Lu3YMg2 in C2, No. 5
functional: PBEsol
mean nearest-neighbour (NN) distance of yttrium for a coordination number of 12: 3.359 Å
mean nearest-neighbour (NN) distance of lutetium for a coordination number of 12: 3.357 Å

RbCsSb2O6 in Fm-3m, No. 225, thallium substitutional on rubidium (Tl_Rb), 1 out of 4
functional: r2SCAN
energy of substitution: 1.77 eV

SnZrN2Cl2 in C2/m, No. 12
functional: PET-OMat-S+D3(BJ) (machine-learned potential)
bulk modulus B0: 48 GPa

AlIn2Sb3 in I-4m2, No. 119, (100)-oriented surface, 9.1 Å thick film
functional: PBE+D3
EA: 3.87 eV

Fe2BaPAs in I4mm, No. 107, (100)-oriented surface, 5.8 Å thick film
functional: r2SCAN
remark: doubtful
work function: 3.60 eV

ScLiTe4 in P21/c, No. 14, (001)-oriented surface, 3.5 Å thick film
functional: PBEsol
EA: 4.62 eV

RbCsGe2Br6 in Pm, No. 6
functional: PBEsol
cell parameter a: 6.158 Å
length of lattice vector b: 7.604 Å
cell parameter along the c axis: 7.957 Å

AlSc3Y2N6 in Cm, No. 8, neutral nitrogen vacancy (V_N) (next to 1 Sc and 4 Y), 36-atom cell, μi = μi(pure element)
functional: PBEsol
ΔEf: 3.13 eV

MoSSe in P-3m1, No. 164
functional: PBE+D3(BJ)
formation energy per atom: -0.84 eV per atom

Ga4NbHf in Pmmm, No. 47, tantalum substitutional on niobium (Ta_Nb), 1 out of 6
functional: PBE
energy of substitution: 0.43 eV

CoFeMn in Fmm2, No. 42, (100)-oriented surface, 5.5 Å thick film
functional: PBE
specific surface energy: 2.57 J/m2

Al2PAs in P3m1, No. 156, neutral arsenic vacancy (V_As) (site 3 of 3), calculated in a cell of 48 atoms
functional: PBEsol
average outward displacement of the defect's nearest neighbors: -0.244 Å
maximum host-atom displacement: 0.369 Å

YNbO4 in P2/c, (001) surface, 10.5 Å film
functional: r2SCAN
⟨dNN⟩: 1.944 Å
height difference between the highest and lowest nuclei in the film: 9.943 Å
separation of the closest pair of atoms: 1.831 Å

BeTe in F-43m, No. 216
functional: PBEsol
volume: 22.0 A^3/atom

Ge-I
functional: GFN1-xTB (tight binding)
volume: 24.4 A^3/atom
observed: volume = 22.64 Å³/atom (298 K, diffraction)

Mg3ZnSe4 in Pm-3m
functional: SevenNet-l3i5 (machine-learned potential)
bulk modulus B0: 67 GPa